DFT results

According to SevenNet-0 (machine-learned potential), CdHgSTe (R3m, rhombohedral) has a lowest zone-center optical phonon frequency (negative if imaginary) of 29.46 cm^-1.
According to GGA-PBE, AlInNSb (P3m1, trigonal) (+1% strain applied along the [0001] axis) has a lowest zone-center optical phonon frequency (negative if imaginary) of 62.72 cm^-1.
At the PBE+D3(BJ) level, Sb2S (P4/nmm, tetragonal) shows a volume of 23 Å3/atom.
According to GGA-PBE, CoFe2MnB2 (Cm, monoclinic) (ε_biax = -1.6% in the (001) plane) has a net magnetization of 0.9 μB/atom.
According to PET-OMat-S (machine-learned potential), Ru4GeSi3 (R3, rhombohedral) has a VRH shear modulus G of 82.77 GPa, a Young's modulus (Voigt–Reuss–Hill average) of 216.3 GPa, an elastic constant C11 of 319.9 GPa, an elastic constant C12 of 133.0 GPa, an elastic constant C13 of 109.7 GPa and an elastic constant C33 of 335.0 GPa.
At the PBE+D3 level, SnCdO2 (P4mm, tetragonal) shows a calculated Eg^dir of 1.339 eV.
According to TPSS, TiZrO4 (P-4m2, tetragonal) (at 10 GPa) (remark: doubtful) has a hole conductivity effective mass (directional harmonic mean) of 1.111 m_0.
At the r²SCAN level, a nanosheet of NiCuO4 (isotropic in-plane strain of +2%) shows a net magnetization of 0.2 μB/atom.
According to DFT-LDA, Pb2SnCd2S5 (R3m) has a volume of 22 Å3/atom.
At the GGA-PBE level, spinel Cr2CuSe4 (-0.8% strain applied along the [001] axis) shows a net magnetization of 0.7 μB/atom. Experimentally, unstrained Cr2CuSe4 (spinel, Fd-3m) has a saturation moment per atom of 0.706 μB (4 K).
At the AM05 level, AlGa5P6 (P3m1, trigonal) (ε_biax = +1% in the (0001) plane, all other strains zero) shows a calculated band gap of 1.2 eV.
At the GGA-PBEsol level, SnPbS2 (P4/mmm, tetragonal) shows a volume of 25 Å3/atom.
According to DFT-LDA, Cd2SSe (R3m, rhombohedral) has a hole conductivity effective mass (directional harmonic mean) of 0.151 m_0.
According to r2SCAN+D3(BJ), Al2CS (R3m, rhombohedral) (ε_biax = -3.6% in the (0001) plane, all other strains zero) has an electron effective mass m* of 0.32 m_0.
At the r²SCAN level, AgInO (P4/mmm, tetragonal) shows an average DOS within approximately ±0.2 eV of the Fermi level of 0.155 states/eV per atom, an average vF of 7.214 10⁵ m/s, an elastic constant C11 of 91.24 GPa, an elastic constant C12 of 79.01 GPa, an elastic constant C13 of 51.70 GPa and an elastic constant C33 of 214.9 GPa.
According to PET-OMat-S (machine-learned potential), NiCuZn2 (Pmmm) (+1.2% biaxial strain in the (010) plane) has an elastic strain energy of 0.732 meV atom⁻¹ and a mean in-plane stress (negative in compression) of 0.919 GPa.
According to PET-MAD-S 1.6 (machine-learned potential), Cd3Mg3SeTe5 (P3m1, trigonal) has a bulk modulus B0 of 37 GPa.
According to RPBE, CsCl-type RbCl (ε_biax = +1.2% in the (110) plane) has a calculated band gap of 4.5 eV. Experimentally, unstrained RbCl (Fm-3m) has a band gap of 8.3 eV.
At the HSE06@PBE level, SnSi5Ge6 (Cm, monoclinic) (+2.4% strain applied along the [100] axis) shows a calculated Eg^dir of 0.894 eV.
At the GGA-PBEsol level, TlScF4 (P4/mmm) (+3% uniaxial strain along [001]) shows a volume of 18 Å3/atom.
According to r²SCAN, Ti3Cu (Pm-3n) (remark: doubtful: the average over energy may be far from the value at the Fermi level itself, and can even change the other way) has an average DOS within approximately ±0.2 eV of the Fermi level of 1.147 states/eV per atom.
According to HSE06@PBE, GaAlIn2O6 (R3, rhombohedral) (at 3 GPa) has a calculated band gap of 3.9 eV.
According to r²SCAN, Ti4TaC5 (R-3m, rhombohedral) (+1.5% strain applied along the [0001] axis) has a lattice parameter a of 3.080 Å, a cell length c of 38.28 Å, a mass density of 6.849 g/cm^3, an average nearest-neighbor distance ⟨dNN⟩ of 2.181 Å, a shortest Ti–X distance (X in the first shell) of 2.165 Å and a longest center-to-vertex distance in the Ti coordination polyhedron of 2.205 Å.
According to HSE, ZnSnO3 (R3m) (+2.4% biaxial strain in the (0001) plane, other dimensions held) has a calculated Eg^dir of 1.179 eV. Experimentally, unstrained ZnSnO3 (R-3) has a band gap of 3.7 eV (powder, optical absorption).